When Sr₂Cd₃GaSn₄ (P4̄m2) is calculated with r²SCAN-L, the computed band gap is 0.00 eV. We ran LDA on NbMo₃Se₆Te₂ (P3m1) (remark: doubtful: it includes the strain energy of another functional's geometry) and found that its energy of formation is -0.63 eV per atom. When Rb₄OsO₄ (C2/m) is calculated with HSE, the computed band gap is 1.96 eV. We ran TASK on Al6Se5S (P3m1) (at 0.5 GPa) and found that its hole mass (harmonic mean over directions) is 0.656 m_e. When MgSnS2 (P4/mmm) is calculated with LDA (remark: doubtful: it includes the strain energy of another functional's geometry), the energy relative to the Pmmm order is 30.11 meV/atom. When SrTaH₇ (P2₁/m) is calculated with GGA-PBEsol (remark: doubtful), the mean electron mass is 2.29 electron masses. When TiVRh (P2/c) (under 5 GPa) is calculated with GGA-PBEsol, the volume is 13.7 Å³ per atom. We ran r²SCAN on Nb₂Co₂GeSi (Pmc2₁) and found that its volume is 13.5 Å³ per atom. We ran GGA-PBEsol on BaAg₂MnSe₄ (I222) and found that its net moment is 0.40 μB per atom. We ran PET-OMAD-S (machine-learned potential) on Lu₃Ru₂Al (P4/mmm) (biaxially strained by -3.6% in the (001) plane) and found that its energy relative to the unstrained cell is 25.36 meV/atom and its mean in-plane stress, positive in tension is -5.580 GPa. When C₄H₅N₃O₅ (P1̄) (biaxially strained by -0.75% in the (001) plane) is calculated with DSH, the computed band gap is 5.53 eV. We ran MS2 on InAl₃P₃As (Pmm2) and found that its energy of formation is -0.57 eV per atom. When In₃B₂As₅ (Imm2) (biaxially strained by +1.5% in the (100) plane) is calculated with PET-OMAD-S (machine-learned potential), the volume is 21.8 Å³ per atom. When C₁₄H₁₄F₂N₂OZn (P1̄) is calculated with r²SCAN+D3(BJ)-ATM (remark: doubtful), the hole mass (harmonic mean over directions) is 1.890 m_e. We ran GFN1-xTB (tight binding) on brookite TiO₂ (Pbca) (+1.5% (001) biaxial strain, out-of-plane dimension fixed) (remark: doubtful) and found that its mean electron mass is 2.95 electron masses. When unstrained TiO2 (anatase, I41/amd) is measured, the electron mass is 1 m_e (smallest effective mass, slightly oxygen-deficient). We ran HSE on YSeH (P6̄m2) and found that its computed band gap is 2.31 eV. When Cr₃Ni₂ (P4/mmm) is calculated with BEEF-vdW (remark: doubtful), the net moment is 1.09 μB per atom. When RaPtCl₆ (R3̄m) is calculated with MN12-SX, the onset of strong absorption (10 per μm) is 3.959 eV, the reflectance at 589 nm is 12.37 %, the refractive index at 589 nm is 2.085, the extinction coefficient at 589 nm is 0.000, the refractive index at 193 nm is 1.746 and the extinction coefficient at 193 nm is 1.046. We ran GGA-PBEsol on CaInBr3 (R3m) and found that its bulk modulus is 18 GPa. We ran GW (G0W0 from r²SCAN) on Ca₂ZrTiO₆ (P4/mmm) and found that its computed smallest direct gap is 3.950 eV. We ran r²SCAN on InPbSb (P6₃mc) (biaxially strained by -1.5% in the (0001) plane) and found that its density of states within about 0.2 eV of the Fermi level is 0.355 states/eV per atom, its energy relative to the unstrained cell is 2.766 meV/atom and its mean in-plane stress, positive in tension is -0.981 GPa. When TiFeSn (P6₃/mmc) is calculated with PET-OMat-S (machine-learned potential), the volume is 16.1 Å³ per atom. When TiFeSn (F-43m) is measured, the volume is 21.14 Å³/atom (diffraction). We ran HSE on Rb4RuO4 (C2/m) and found that its volume is 21.7 Å³ per atom. When InSbSeTe₂ (R3m) is calculated with rev-vdW-DF2, the volume is 30.1 Å³ per atom.